{"formula": "CrNa₃Cl₆", "sg": "P3̄1c", "xc": "DFT-PBEsol", "volume [Å³/atom]": 23.9}
{"formula": "InAl4N2P3", "sg": "I-4m2", "xc": "MACE-MPA-0 (machine-learned potential)", "volume [Å³/atom]": 16.7}
{"formula": "chloranil (C₆Cl₄O₂)", "case": "-1.5% biaxial strain parallel to (001)", "xc": "HSE06+D3", "volume [Å³/atom]": 17.5, "observed": "unstrained C6Cl4O2 (P21/c): volume 17.01 Å³/atom (100 K, diffraction)"}
{"formula": "WIr2Co", "sg": "Cmcm", "xc": "DFT-r2SCAN", "volume [Å³/atom]": 13.6}
{"formula": "Zr₃SSe₃Te₂", "sg": "P3m1", "case": "-2.4% biaxial strain parallel to (0001)", "xc": "r2SCAN+D3(BJ)", "volume [Å³/atom]": 25.8}
{"formula": "MgAgCuSiSe₂Te₂", "sg": "C2", "xc": "PET-OMat-S (machine-learned potential)", "volume [Å³/atom]": 26.9}
{"formula": "CaCrF6", "sg": "R-3", "xc": "DFT-HSE06", "remark": "doubtful: it relaxed to a cell whose proportions differ from the given one's by over 8%", "volume [Å³/atom]": 16.4, "observed": "volume 14.54 Å³/atom (diffraction)"}
{"formula": "AlBaO₃", "sg": "Pm3̄m", "xc": "r2SCAN-L", "volume [Å³/atom]": 12.0}
{"formula": "SnZr₂Se₆", "sg": "C2/m", "xc": "rev-vdW-DF2", "volume [Å³/atom]": 26.5}
{"formula": "LaCa₃Se₄", "sg": "Cmmm", "xc": "DFT-r2SCAN", "volume [Å³/atom]": 26.8}
{"formula": "CsLaSeTe", "sg": "R3m", "xc": "DFT-r2SCAN", "volume [Å³/atom]": 40.0}
{"formula": "hexagonal Cr₂N", "case": "at 8 GPa", "xc": "DFT-PBEsol", "volume [Å³/atom]": 9.1, "observed": "Cr2N (P-31m) at ambient pressure: volume 9.97 Å³/atom (diffraction)"}
{"formula": "Mg₄SrO₅", "sg": "C2/m", "case": "+3% biaxial strain parallel to (001)", "xc": "PET-OMat-S (machine-learned potential)", "volume [Å³/atom]": 11.8}
{"formula": "GaFe₂La", "sg": "P6₃/mmc", "case": "nonmagnetic calculation", "xc": "DFT-PBEsol", "volume [Å³/atom]": 18.1}
{"formula": "B2 YP", "xc": "PET-OMat-S (machine-learned potential)", "volume [Å³/atom]": 21.0, "observed": "YP (Fm-3m): volume 22.69 Å³/atom (diffraction)"}
{"formula": "InN", "sg": "P42/mnm", "case": "-0.5% biaxial strain in the (001) plane", "xc": "AM05", "volume [Å³/atom]": 16.2, "observed": "unstrained InN (P63mc): volume 15.39 Å³/atom (diffraction)"}